DFT results

wurtzite InN; GFN1-xTB (tight binding); mean atomic volume 17.4 A^3/atom; vs lab value: volume = 15.39 Å³/atom (diffraction)
rock-salt LiH; GGA-PBE; Hill-averaged shear modulus G_H 42.51 GPa; polycrystalline Young's modulus (Hill) 91.67 GPa; C11 82.78 GPa; C12 12.95 GPa; C44 48.49 GPa; largest normal-mode wavenumber at the simulation cell's Brillouin-zone center 1032 1/cm; vs lab value: shear modulus = 36 GPa (isotropic average of measured elastic constants), Young's modulus = 77.6 GPa (polycrystal, 298 K, 7Li isotope, ultrasound), C11 = 63.6 GPa (single crystal, ultrasonic sound velocity), C12 = 14.93 GPa (B1, single crystal, 298 K), C44 = 46.37 GPa (B1, single crystal, 298 K)
LaCd2Ge2 [P-3m1]; MACE-MPA-0 (machine-learned potential); E_f -0.40 eV atom⁻¹
rock-salt CsF [Fm-3m], at 2 GPa; r²SCAN; orientationally averaged effective hole mass (harmonic average) 1.731 mₑ
ZrGeC2 [R3m]; HSE06@PBE; calculated E_gap 1.97 eV
C [Fd-3m], -1% biaxial strain in the (001) plane; DFT-LDA; effective mass of electrons 0.40 mₑ; vs lab value: unstrained C (diamond, Fd-3m): electron mass = 0.386 m_e (single crystal, conductivity, time-resolved cyclotron resonance)
β-HGaO2; HSE; calculated lowest direct band-gap energy E_dir 5.280 eV; vs lab value: HGaO2 (Pnma): band gap = 5.27 eV (film)
Hf2TaC2N [P3m1]; r²SCAN; ρ_0λ within the basal plane 11.65 10⁻¹⁶ Ω m²; ρλ along the c-axis 19.19 10⁻¹⁶ Ω m²; Poisson's ratio (Hill) 0.222; v_L (polycrystal) 6.251 km s⁻¹; polycrystalline transverse sound velocity 3.735 km s⁻¹; Debye temperature from elastic constants 540.9 K
Cs2AgSbCl6 double perovskite; PBEsol+D3; calculated E_gap 1.18 eV
Ta2GeSi3 [P4mm]; GGA-PBEsol (remark: without LO-TO splitting); top zone-centre optical mode 346 1/cm
villiaumite (NaF), at 4.5 GPa; DFT-LDA; mean atomic volume 10.5 A^3/atom; vs lab value: NaF (Fm-3m) at ambient pressure: volume = 12.49 Å³/atom (341 K, diffraction)
antifluorite Li2S [Fm-3m]; GGA-PBEsol (remark: doubtful); a-axis lattice constant 5.695 Å; vs lab value: a = 5.71 Å (fluorite, X-ray diffraction)
HfVWC2 [R3m]; MACE-MPA-0 (machine-learned potential); lowest q = 0 optical phonon frequency ν_opt (minus sign if imaginary) 86.18 1/cm
La2S3 [P-3m1]; GGA-PBEsol; Hill-averaged shear modulus G_H 21.71 GPa; polycrystalline Young's modulus (Hill) 58.29 GPa; C11 103.8 GPa; C12 65.14 GPa; C13 52.26 GPa
B19 MoIr; PW91+SOC (remark: doubtful: the average over energy may be far from the value at the Fermi level itself, and can even change the other way); DOS within ~0.2 eV of E_F 0.688 states/eV per atom
TiTaC2 [P4/mmm]; GGA-PBEsol; e-ph resistivity at 300 K (I ∥ ab) 13.86 micro-ohm cm; ρ_ph(300 K) along c 13.10 micro-ohm cm; λ_e-ph 0.476; electronic mean free path ℓ at 300 K 7.162 nm